DFT results

crystal	symmetry	functional	V/N [Å3/atom]	experimental value
cubic Cs3SeO4H	P-43m, #215	r2SCAN meta-GGA	25.4	-
ZrTi5C6	P-3m1	PET-OMat-S (machine-learned potential)	10.7	-
tetragonal Cs2SeF2Cl4	I4/mmm, #139	rMS-RPBEl	35.5	-
Cu2CdSnTe4	I-42m	PET-OMAD-S (machine-learned potential)	29.6	-
trigonal TiTaSi2C4	P3m1, #156	MS-PBEl	12.1	-
Al3PAs2	Imm2	DFT-LDA	21.6	-
orthorhombic tin	Fmmm, #69	optB88-vdW	28.2	Sn (I41/amd): volume 27.05 Å³/atom (diffraction)
orthorhombic KC	Immm, #71	PET-OMat-S (machine-learned potential)	26.9	KC (C2/m): volume 32.07 Å³/atom (diffraction)